Simulation summary

TaNbSb2O10 (space group Pm, monoclinic), biaxially strained by +1.5% in the (100) plane by PBE0@PBE -> calculated electronic band gap 3.5 eV
BN (space group P63/mmc, hexagonal), initially NiAs-type by DFT (r2SCAN) -> calculated electronic band gap 1.5 eV; vs expt.: BN (h-BN, P63/mmc): band gap 5.9 eV (approximate)
SrPbHfTiO6 (space group Pmm2), -3.6% uniaxial strain along [100] by B3LYP -> calculated electronic band gap 3.9 eV
hexagonal CsMgCl3 (space group P63/mmc, hexagonal) by DFT (LDA) -> calculated electronic band gap 5.3 eV; vs expt.: band gap 8.5 eV
InPS2Te2 (space group C2, monoclinic), biaxially strained by -1% in the (001) plane by HSE06@PBE -> calculated electronic band gap 1.0 eV
Ga2Al2SiO8 (space group C2/m) by HSE06@PBE -> calculated electronic band gap 5.6 eV
WMoS2Se2 (space group P3m1, trigonal), uniaxial strain ε = -1% along [11-20] by vdW-DF-cx -> calculated electronic band gap 0.3 eV; vs expt.: WMoS2Se2 (alloy, P63/mmc): optical gap 1.74 eV (nanostructure, UV-Vis absorbance)
HfO2 (space group P42/nmc) by GW (G0W0@LDA) -> calculated electronic band gap 6.5 eV; vs expt.: HfO2 (amorphous): band gap 5.7 eV (electron energy loss spectroscopy)
fluorite CdF2 by DFT (PBEsol) -> calculated electronic band gap 2.9 eV; vs expt.: band gap 8.0 eV (approximate)
tungsten molybdenum nitride (WMoN2) (space group Pmm2, orthorhombic), +1.5% [100] uniaxial strain, lateral dimensions fixed by r2SCAN+SOC -> calculated electronic band gap 0.0 eV
ScGe2SbS5 (space group P3m1, trigonal) by hybrid DFT (HSE06) -> calculated electronic band gap 1.1 eV
lead tin sulfide (Pb2SnS3) (space group P-3m1, trigonal), at 2 GPa by B3LYP -> calculated electronic band gap 1.1 eV